Formula & Space group & System & Theory & Remark & Result & measured \\
\hline
wurtzite Al0.75Sc0.25N alloyed with Y at 8.33% of the cation sites & - & (0001) film, +1% biaxial strain, one Al32Sc12Y4N48 SQS & DFT (PBEsol) & not checked against measurements & a-axis length 3.323 Å; c-axis lattice constant 4.948 Å & - \\
Zn-Hf co-doped wurtzite AlN with 16.7% Zn and 16.7% Hf on the cation sites & - & (0001) film, 0% biaxial strain, one Al32Zn8Hf8N48 SQS & DFT-LDA & not checked against measurements & a-axis length 3.193 Å; c-axis lattice constant 5.008 Å & - \\
RP-phase Ba3Zr2O7 & - & (001) film at 0% biaxial strain, space group Cmcm, the ideal Ruddlesden-Popper cell's axes a ≤ b & DFT-LDA & not checked against measurements; functionals give different space groups & unit-cell dimension a 4.149 Å; unit cell parameter b 4.149 Å; c lattice parameter 21.458 Å; V/Z 184.72 Å^3; ⟨B–X–B⟩ angle (B = octahedral cation, X = bridging anion) 174.6 deg & - \\
wurtzite GaN with Be on 8.33% of the cation sites and Ge on 8.33% of the cation sites & - & stress-free, one quasi-random Ga40Be4Ge4N48 cell & DFT (PBEsol) & not checked against measurements & a-axis length 3.151 Å; c-axis lattice constant 5.134 Å & - \\
polar o-HfO2 with 12.5% of the cations replaced by Ce & - & (111) film, 0% biaxial strain, one Hf28Ce4O64 SQS & DFT-LDA & not checked against measurements & a-axis length 5.214 Å; b-axis lattice parameter 5.037 Å; c-axis lattice constant 5.066 Å & - \\
hexagonal LiB & P63/mmc & - & r2SCAN meta-GGA & the lattice has imaginary phonons at 295 K in one or more functionals & unit cell dimension a 4.0231 Å; c lattice constant 3.0998 Å & - \\
wurtzite GaN alloyed with B at 16.7% of the cation sites & - & (0001) film, -3% biaxial strain, one Ga40B8N48 SQS & DFT-LDA & not checked against measurements & a-axis length 2.957 Å; c-axis lattice constant 5.077 Å & - \\
Pt3Sb & I4/mmm & - & r2SCAN meta-GGA & - & unit cell dimension a 3.952 Å; c lattice constant 17.220 Å & a = 3.94, c = 16.96 Å (D023) \\
zinc blende AlN co-doped with 25% Zn and 12.5% V on the cation sites & - & zero stress, one Al30Zn12V6N48 special quasirandom structure (SQS) & DFT-LDA & not checked against measurements & a-axis length 4.393 Å & - \\
perovskite-type CaTiO3 in which tin replaces 1 of the titanium atoms in 8 formula units & - & stress-free, space group P1, pseudocubic axes a ≤ b ≤ c & DFT-LDA & not checked against measurements & unit-cell dimension a 3.776 Å; unit cell parameter b 3.790 Å; c lattice parameter 3.792 Å; V/Z 54.24 Å^3; ⟨B–X–B⟩ angle (B = octahedral cation, X = bridging anion) 151.9 deg; maximum absolute deviation of the lattice angles α, β, γ from 90° 1.4 deg & - \\
polar orthorhombic (Pca21) Hf0.5Zr0.5O2 with Dy on 18.8% of the cation sites and compensating vacancies on 4.69% of the O sites & - & stress-free, one quasi-random Hf13Zr13Dy6O61 cell & DFT (PBEsol) & not checked against measurements; the polar phase is strongly distorted; a more distorted form of the stress-free polar phase is lower & a-axis length 5.231 Å; b-axis lattice parameter 5.123 Å; c-axis lattice constant 5.130 Å & - \\
(Zn, Ti) co-doped layered hexagonal GaN with 12.5% Zn and 12.5% Ti on the cation sites, layers held flat & - & zero stress, one Ga36Zn6Ti6N48 special quasirandom structure (SQS) & DFT-LDA & not checked against measurements & a-axis length 3.304 Å; c-axis lattice constant 4.612 Å & - \\
beta-Si3N4 & - & - & r2SCAN meta-GGA & - & unit cell dimension a 7.605 Å; c lattice constant 2.906 Å & a = 7.595, c = 2.902 Å (β, X-ray diffraction) \\
perovskite-type SrTiO3 with 2 Ta on the Ti sublattice and 1 vacancy on the Sr sublattice per 4 formula units & - & minimum-energy configuration among those sampled, fully optimized, C2 symmetry, a ≤ b ≤ c in pseudocubic notation & DFT (PBEsol) & not checked against measurements & unit-cell dimension a 3.906 Å; unit cell parameter b 3.920 Å; c lattice parameter 3.932 Å; V/Z 60.19 Å^3; ⟨B–X–B⟩ angle (B = octahedral cation, X = bridging anion) 170.3 deg & - \\
a random zinc-blende GaAs0.25P0.75 alloy & - & - & r2SCAN meta-GGA & - & cell parameter a 5.506 Å; mean d(As-Ga) 2.434 Å; mean d(Ga-P) 2.368 Å & - \\
wurtzite GaN with Sc on 50% of the cation sites, with the dopants filling whole columns along c & - & stress-free, Ga24Sc24N48 cell & DFT-LDA & - & a-axis length 3.348 Å; c-axis lattice constant 5.058 Å & - \\
polar orthorhombic (Pca21) HfO2 with Ce on 12.5% of the cation sites & - & stress-free, one quasi-random Hf28Ce4O64 cell & DFT (PBEsol) & - & a-axis length 5.266 Å; b-axis lattice parameter 5.071 Å; c-axis lattice constant 5.102 Å & - \\
ZrTi2Ni9 & R-3m & - & r2SCAN meta-GGA & - & a (hexagonal axes) 5.124 Å; c (hexagonal axes) 18.796 Å & - \\
hexagonal LaPt5 & P6/mmm & - & r2SCAN meta-GGA & - & unit cell dimension a 5.425 Å; c lattice constant 4.397 Å & a = 5.393, c = 4.388 Å \\
WC & P-6m2 & - & r2SCAN meta-GGA & - & unit cell dimension a 2.917 Å; c lattice constant 2.839 Å & a = 2.907, c = 2.836 Å (WC type) \\
anatase TiO2 supercell of 8 formula units containing 2 N substituted for O and 1 O vacancy & - & most stable configuration found, cell and ions fully relaxed, C2/m symmetry, ideal anatase axes (a ≤ b) & DFT-LDA & not checked against measurements & unit-cell dimension a 3.691 Å; unit cell parameter b 3.846 Å; c lattice parameter 9.768 Å; V/Z 34.64 Å^3; maximum absolute deviation of the lattice angles α, β, γ from 90° 2.2 deg & - \\
hexagonal Cu3Sn & P63/mmc & - & RPBE & - & unit cell dimension a 5.6582 Å; c lattice constant 4.3652 Å & - \\
Mg-Si co-doped wurtzite AlN with 8.33% Mg and 8.33% Si on the cation sites & - & (0001) film, -1% biaxial strain, one Al40Mg4Si4N48 SQS & DFT-LDA & not checked against measurements & a-axis length 3.063 Å; c-axis lattice constant 4.984 Å & - \\
zinc blende AlN co-doped with 12.5% Be and 12.5% Si on the cation sites & - & zero stress, one Al36Be6Si6N48 special quasirandom structure (SQS) & DFT-LDA & not checked against measurements & a-axis length 4.271 Å & - \\
polar orthorhombic (Pca21) HfO2 & - & (011) film at +2% biaxial strain & r2SCAN+rVV10 & not checked against measurements & a-axis length 5.336 Å; b-axis lattice parameter 5.024 Å; c-axis lattice constant 5.063 Å & - \\
Be-Sn co-doped wurtzite AlN with 4.17% Be and 4.17% Sn on the cation sites & - & zero stress, one Al44Be2Sn2N48 special quasirandom structure (SQS) & DFT-LDA & not checked against measurements & a-axis length 3.093 Å; c-axis lattice constant 4.956 Å & - \\
h-BN-like GaN with 16.7% Y substitution on the cation sublattice, layers constrained to be planar & - & epitaxial constraint: wurtzite-phase (0001), biaxial strain -3%, single quasirandom configuration, Ga40Y8N48 & DFT (PBEsol) & not checked against measurements & a-axis length 3.189 Å; c-axis lattice constant 5.777 Å & - \\
layered h-ZnO (constrained flat) with 25% Mg on the cation sublattice and the dopants successively filling adjacent c-planes & - & no applied stress or strain, modeled with a Zn36Mg12O48 cell & r2SCAN+rVV10 & not checked against measurements & a-axis length 3.438 Å; c-axis lattice constant 4.346 Å & - \\
h-BN-like Al0.75Sc0.25N with 8.33% Gd substitution on the cation sublattice, layers constrained to be planar & - & zero stress, one Al32Sc12Gd4N48 special quasirandom structure (SQS) & r2SCAN+rVV10 & not checked against measurements & a-axis length 3.457 Å; c-axis lattice constant 4.364 Å & - \\
wurtzite AlN alloyed with La at 25% of the cation sites & - & zero stress, one Al36La12N48 special quasirandom structure (SQS) & r2SCAN meta-GGA & not checked against measurements & a-axis length 3.318 Å; c-axis lattice constant 5.291 Å & - \\
perovskite BaZrO3 & - & (001) film at -3% biaxial strain, space group I4/mcm, pseudocubic axes a ≤ b & r2SCAN+rVV10 & not checked against measurements & unit-cell dimension a 4.068 Å; unit cell parameter b 4.068 Å; c lattice parameter 4.283 Å; V/Z 70.88 Å^3; ⟨B–X–B⟩ angle (B = octahedral cation, X = bridging anion) 168.8 deg & - \\
hexagonal Zr5Sn3P & P63/mcm & - & r2SCAN meta-GGA & - & unit cell dimension a 8.599 Å; c lattice constant 5.959 Å & - \\